Computed values

At the SevenNet-l3i5 (machine-learned potential) level, NiFe in C2/m (+1.5% biaxial strain in the (001) plane) shows a volume per atom of 12 A^3/atom. In the lab, unstrained NiFe (P4/mmm) shows a volume of 11.49 Å³/atom (diffraction).
According to DFT (PBEsol), Si2CGe in Cm (+1.2% uniaxial strain along [100]) has an a-axis lattice constant of 18.67 Å, a length of lattice vector b of 3.412 Å, a length of lattice vector c of 6.019 Å, a ρ_calc of 3.882 g cm⁻³, an average distance from each atom to its closest neighbor of 2.021 Å and a minimum first-shell coordination distance d_min of Ge of 2.269 Å.
At the rev-vdW-DF2 level, TlSbSe2 in R-3m shows a volume per atom of 29 A^3/atom. As measured, TlSbSe2 (Cmmm) has a volume of 28.21 Å³/atom (diffraction).
At the GLLB-SC level, a two-dimensional (2D) nanosheet of Sb4SSe3Te2 shows a calculated smallest direct gap of 1.208 eV.
At the DFT (PBEsol) level, CdCu4S5 in R3m shows a DOS within ~0.2 eV of EF of 0.715 states/eV per atom.
According to PET-OMat-S (machine-learned potential), Fe4Co3Ni in P4/mmm has a VRH shear modulus G of 49.92 GPa, a Hill Young's modulus EH of 136.3 GPa, a C11 of 186.2 GPa, a C12 of 151.4 GPa, a C13 of 163.6 GPa and a C33 of 186.4 GPa.
At the DFT (PBE) level, V2B3 in Cmcm shows a longest center-to-vertex distance in the V coordination polyhedron of 2.361 Å.
According to DFT (PBE), Ta2NbCN2 in Imm2 has a ρ_calc of 11.64 g cm⁻³, an average distance from each atom to its closest neighbor of 2.105 Å, an a-axis lattice constant of 5.857 Å, a length of lattice vector b of 9.094 Å and a length of lattice vector c of 5.303 Å.
At the PET-OMat-S (machine-learned potential) level, potassium chromite (KCrO2) in C2/m shows a volume per atom of 13 A^3/atom. Experimentally, KCrO2 (R-3m) has a volume of 11.97 Å³/atom (diffraction).
According to DFT (PBE), Ga3Al3As5Sb in Cm (+1% biaxial strain in the (001) plane) has a me* of 0.04 mₑ.
At the optB88-vdW level, Fe2Co2N in P4/mmm (at 5 GPa) shows a net magnetization of 1.5 μB per atom.
According to DFT (PBEsol), titanium dioxide (TiO2) in P3221 (-1.6% uniaxial strain along [1-100]) has a volume per atom of 20 A^3/atom. Experiment gives unstrained TiO2 (P42/mnm) a volume of 10.40 Å³/atom (diffraction).
At the PBE+U level, Rb3Mg2FeF9 in P63/mmc shows a maximum local spin moment of 3.790 μ_B.
At the r²SCAN+rVV10 level, Pb3S2Te in I4/mmm shows a formation enthalpy of -0.6 eV per atom.
According to HSE03, GeSiO4 in Cmmm (+1.2% uniaxial strain along [100]) has a calculated energy band gap of 4.3 eV.
According to DFT (PBE), NbMoV2S8 in Pmmm has a ρ_calc of 4.061 g cm⁻³, an average distance from each atom to its closest neighbor of 2.352 Å, an a-axis lattice constant of 3.251 Å, a length of lattice vector b of 8.260 Å, a length of lattice vector c of 8.332 Å and an avg. NN distance at the S site (3 neighbors) of 2.386 Å.
At the DFT (PBE) level, SmNi3Ga2 in P-62m shows a volume per atom of 15 A^3/atom.
According to r²SCAN+D3(BJ), barium aluminum tantalate (Ba2AlTaO6) in Fm-3m (started as Fm-3m) has a VRH Poisson's ratio of 0.250, a polycrystalline longitudinal elastic wave velocity vl of 6.550 km/s, an aggregate shear-wave velocity VS of 3.782 km/s and an elastic Debye temperature θD of 537.7 K.
At the PET-MAD-S 1.6 (machine-learned potential) level, B2 RhAl in Pm-3m (at 5 GPa) shows a volume per atom of 13 A^3/atom.
According to SevenNet-0+D3(BJ) (machine-learned potential), Cu2GaAlO4 in P-3m1 has a VRH shear modulus G of 56.98 GPa, a Hill Young's modulus EH of 154.0 GPa, a C11 of 249.9 GPa, a C12 of 88.36 GPa, a C13 of 108.8 GPa and a C33 of 540.6 GPa.
According to DFT (PBE), yttrium niobate (YNbO4) in P2/c has a volume per atom of 12 A^3/atom. Measurements on YNbO4 (C2/c) find a volume of 12.22 Å³/atom (diffraction).
According to rev-vdW-DF2, Pb6C5Ge in P3m1 has a volume per atom of 21 A^3/atom.
According to RPBE, R8 silicon (+1% biaxial strain in the (0001) plane) has a lowest ω_opt(Γ) (< 0 if imaginary) of 135.3 1/cm.
According to PBE+D3(BJ), InB3N4 in Pmm2 has a ρ_calc of 3.820 g cm⁻³, an average distance from each atom to its closest neighbor of 1.493 Å, an a-axis lattice constant of 2.652 Å, a length of lattice vector b of 6.056 Å, a length of lattice vector c of 5.503 Å and an avg. NN distance at the In site (3 neighbors) of 1.978 Å.
At the Tersoff (force field) level, GeSi3 in Imm2 shows a lowest ω_opt(Γ) (< 0 if imaginary) of 132.7 1/cm.
According to PET-OMat-S (machine-learned potential), Cu3Al in Pmmn (-1% biaxial strain in the (001) plane) has a strain energy Es of 1.627 meV atom⁻¹ and an average in-plane stress (tensile positive) of -2.236 GPa.
At the DFT (PBE) level, Ti4CN3 in Pm-3m shows a DOS within ~0.2 eV of EF of 0.368 states/eV per atom, a VRH shear modulus G of 204.2 GPa, a Hill Young's modulus EH of 489.9 GPa, a C11 of 592.1 GPa, a C12 of 111.4 GPa and a C44 of 183.1 GPa.
At the PET-MAD-S 1.6 (machine-learned potential) level, lutetium hexaboride (LuB6) in Pm-3m shows a volume per atom of 10 A^3/atom.
At the SevenNet-0 (machine-learned potential) level, La2RuAlO6 in I4/m (-1% biaxial strain in the (001) plane) shows a strain energy Es of 1.844 meV atom⁻¹ and an average in-plane stress (tensile positive) of -2.571 GPa.
According to DFT (PBE), Fe3CoB4 in Imm2 (+1% uniaxial strain along [100], other dimensions held) has a DOS within ~0.2 eV of EF of 0.558 states/eV per atom, a spin polarization near the Fermi level of -55.51 %, a maximum local spin moment of 1.647 μ_B, a strain energy Es of 0.992 meV atom⁻¹ and a uniaxial stress (tension positive) of 4.291 GPa.
At the optB88-vdW level, NbW2MoS8 in P3m1 shows a DOS within ~0.4 eV of EF of 0.195 states/eV per atom.
At the rSCAN level, B2 TiCu in Pm-3m (started as CsCl type) shows a DOS within ~0.2 eV of EF of 1.910 states/eV per atom and a Fermi velocity averaged over the Fermi surface of 1.940 10⁵ m/s.